Simulation summary

Formula  Symmetry  System  observed  Functional  Remark  Average volume per atom [A^3/atom]
tetragonal ordered TiCd0.75Hg0.25  I4/mmm, no. 139  -  -  HSE06 hybrid DFT  -  18.7
tetragonal Ti3Au  P4/mmm, no. 123  -  Ti3Au (Pm-3m): volume = 17.83 Å³/atom (diffraction)  HSE06 hybrid DFT  -  17.0
B8 BaO  -  -  -  sX-LDA  -  19.1
tetragonal RbFeIrAs2  I-4m2, no. 119  -  -  r2SCAN meta-GGA  -  22.0
hexagonal LaAlCO  P6_3mc, no. 186  -  -  SCAN  -  15.3
ZnSn3O4  Pmm2  -  -  r2SCAN+rVV10  -  16.9
rhombohedral ReB3  R-3m, no. 166  -  -  SevenNet-0 (machine-learned potential)  doubtful: it relaxed to a cell whose proportions differ from the given one's by over 8%  9.8
monoclinic ordered Mg0.5Zn0.5O  C2/m, no. 12  uniaxial [010] strain of -3%  -  r2SCAN meta-GGA  -  9.4
CsRbSnBrCl3I2  C2  -  -  SevenNet-0 (machine-learned potential)  -  39.8
wulfenite (PbMoO4)  I41/a  at 12 GPa  PbMoO4 (I41/a) at ambient pressure: volume = 14.90 Å³/atom (diffraction)  PET-OMAD-S (machine-learned potential)  -  12.9
tetragonal LuIn2Al  P4/mmm, no. 123  -  -  DFT (PBEsol)  -  21.3
zincblende InN  -  under biaxial strain of -1.6% in the (001) plane  unstrained InN (P63mc): volume = 15.39 Å³/atom (diffraction)  optB88-vdW  -  15.8